With PET-MAD-S 1.6 (machine-learned potential), we obtain for trigonal ordered Sr₀.₅Ca₀.₅CuSb (No. 164) an energy of formation of -0.82 eV/atom.
Calculations on Nᵢ (q = 0) in hexagonal ordered W₀.₂₅Mo₀.₇₅N (No. 187) (32-atom cell, from the pure elements) with GGA-PBEsol yield a defect formation energy of 2.99 eV.
Calculations on rhombohedral GaBSb₂ (No. 160) with GGA-PBEsol yield a volume of 22.9 Å³/atom.
Calculations on Hᵢ (q = 0) in Pt (27-atom cell, from the pure elements) with r²SCAN yield a defect formation energy of 0.72 eV.
With RPBE, we obtain for a (100)-oriented tetragonal LaIrSi₃ surface (No. 107) (6.4 Å film) a work function of 3.98 eV.
Calculations on v(N) (q = 0) (next to 3 Al and 1 Ga) in trigonal YGaAl₂N₄ (No. 156) (32-atom cell) with HSEsol yield a calculated widest gap near the Fermi level of 2.264 eV, a calculated gap between filled and empty levels of 0.000 eV, a net spin moment of the cell of 1 μB and a largest spin moment on one atom of 0.056 μB.
Calculations on the (11-20) surface of LaAgCu (P-6m2) (4.6 Å film) with GGA-PBE yield a surface energy of 0.95 J/m2.
With HSE06@PBE, we obtain for a (0001)-oriented beta-Ge₃N₄ surface (4.7 Å film) a calculated band gap of 1.35 eV.
Calculations on v(C) (q = 0) (site 5 of 5) in rhombohedral Al₄HfZrC₅ (No. 160) (33-atom cell, from the pure elements) with PET-OMat-S (machine-learned potential) yield a defect formation energy of 0.64 eV.
Calculations on Bᵢ (q = 0) in cristobalite-type BPO₄ (30-atom cell, from the pure elements) with GGA-PBEsol (remark: doubtful: it includes the strain energy of another functional's geometry) yield a defect formation energy of 4.15 eV.
Experimentally, bulk AlP (F-43m) has a band gap of 2.4 eV (300 K). With GGA-PBEsol, we obtain for the (11-20) surface of wurtzite AlP (P63mc) (9.7 Å film) a calculated band gap of 1.80 eV.
Calculations on a sheet of monoclinic PTeAsSe₂ (No. 8) (2 layers) with HSE06@PBE (remark: doubtful) yield an electron affinity of 4.18 eV.
Calculations on Br(S) (site 1 of 4) in orthorhombic TaMo₃S₈ (No. 25) (1 in 16) with rev-vdW-DF2 yield a substitution energy of 0.09 eV.
With LDA, we obtain for Ga(Si) in rhombohedral Ge₂SiC (No. 160) (1 in 7) a substitution energy of 0.07 eV.
With LDA, we obtain for Ba2Sr4PbSnO2 (P-4m2) a density of 5.934 g/cm³, a mean distance to the nearest neighbour of 2.782 Å, a lattice constant a of 5.208 Å, a lattice constant c of 10.14 Å, a mean distance from Sr to its 2 nearest neighbours of 2.570 Å and a mean distance from Ba to its 2 nearest neighbours of 2.604 Å.
Calculations on orthorhombic ordered Al₀.₅Ga₀.₅Sb₀.₅As₀.₅ (No. 25) with PET-OMat-S (machine-learned potential) yield a highest zone-centre vibration of the computed cell of 330.3 cm⁻¹ and an energy of mixing from Al2SbAs and Ga2SbAs in the P-4m2 structure of 1.503 meV/atom.
When bulk MgO (Fm-3m) is measured, the band gap is 7.8 eV (direct). Calculations on a (110)-oriented MgO surface (14.9 Å film) with HSE06@PBE yield a calculated smallest direct gap of 3.733 eV.
Calculations on Pb substituting for Al (next to 4 Pt) in Pt3CuAl8 (Cmmm) (1 in 16) with PET-OMAD-S (machine-learned potential) yield a substitution energy of 1.85 eV.
With r²SCAN, we obtain for a neutral O vacancy (next to 3 Sn) in Sn3SiO8 (Cmmm) (24-atom cell, from the pure elements) (remark: doubtful: it includes the strain energy of another functional's geometry) a defect formation energy of 4.62 eV.
With GGA-PBEsol, we obtain for tetragonal Sr₄Zr₃SnO₁₂ (No. 83) (remark: doubtful: it includes the strain energy of another functional's geometry) an energy of mixing from SrSnO3 and SrZrO3 in the I4/mcm structure of -11.20 meV/atom.
Calculations on tetragonal Bi₂CdS₄ (No. 122) with PET-OMAD-S (machine-learned potential) yield an energy of formation of -0.41 eV/atom.
With GGA-PBE, we obtain for v(Sc) (q = 0) in tetragonal Sc₂O₂Se (No. 139) (45-atom cell, from the pure elements) a defect formation energy of 8.12 eV.
With LDA, we obtain for a (110)-oriented beta-CoAl surface (9.9 Å film) a surface energy of 2.54 J/m2.
Calculations on trigonal ordered Cd₀.₂₅Hg₀.₂₅Zn₀.₅S (No. 156) with r²SCAN (remark: doubtful: it includes the strain energy of another functional's geometry) yield an energy of formation of -0.72 eV/atom.
Calculations on a (110)-oriented tetragonal IrPtCoAl₃ surface (No. 99) (4.1 Å film) with GGA-PBE (remark: doubtful: it includes the strain energy of another functional's geometry) yield a surface energy of 1.99 J/m2.
Calculations on In2AlN2As (Pm) with GGA-PBE yield a density of states within about 0.4 eV of the Fermi level of 0.110 states/eV per atom.
Calculations on tetragonal PVO₄ (No. 82) with PET-OMat-S (machine-learned potential) yield a shear modulus (Hill average) of 8.78 GPa, a Young's modulus (Hill average) of 21.71 GPa, an elastic constant C11 of 35.87 GPa, an elastic constant C12 of -6.01 GPa, an elastic constant C13 of 9.45 GPa and an elastic constant C33 of 26.39 GPa.
Calculations on MoIr (R-3m) with RPBE yield a density of states within about 0.2 eV of the Fermi level of 0.796 states/eV per atom and a mean Fermi velocity of 6.363 10⁵ m/s.
With LDA, we obtain for Sc substituting for Nb in NbSiC2 (P63mc) (1 in 8) a density of states within about 0.4 eV of the Fermi level of 0.346 states/eV per atom.
Calculations on monoclinic ordered In₀.₅Ga₀.₂₅Al₀.₂₅Sb (No. 8) with SevenNet-l3i5+D3(BJ) (machine-learned potential) yield a bulk modulus of 44 GPa.
In experiments on LiNbO3 (R3c), the C44 is 59.5 GPa (trigonal ferroelectric, point group 3m, single crystal, 298 K, impedance spectroscopy resonance), the Poisson's ratio is 0.261 (trigonal, single crystal, 298 K, Hill average of single-crystal constants, adiabatic, ultrasonic pulse), the longitudinal speed of sound is 6570 m/s, the transverse speed of sound is 3.57 km/s and the Debye temperature is 571 K (single crystal, from elastic constants, niobium-rich crystal, from measured elastic constants). With GGA-PBEsol, we obtain for trigonal LiNbO₃ an elastic constant C44 of 59.55 GPa, a Poisson's ratio (Hill average) of 0.260, a longitudinal speed of sound in a polycrystal of 6.648 km/s, a transverse speed of sound in a polycrystal of 3.784 km/s and an elastic Debye temperature of 570.2 K.
Calculations on the (100) surface of AgIn (C2/m) (12.2 Å film) with r²SCAN (remark: doubtful) yield a density of states within about 0.2 eV of the Fermi level of 0.300 states/eV per atom.